1. diiron arsenide [P-62m, No. 189]: revPBE net magnetization 1.0 μ_B/atom
2. MgCoF4 [Cmmm]: PBEsol+U net magnetization 0.5 μ_B/atom
3. GdYGe2 (010) [Amm2, No. 38], 4.3 Å film: DFT (LDA) net magnetization 2.0 μ_B/atom
4. cubic perovskite barium ruthenium trioxide: DFT-PBE net magnetization 0.4 μ_B/atom; vs observed: saturation moment per atom 0.16 μB (3C cubic perovskite)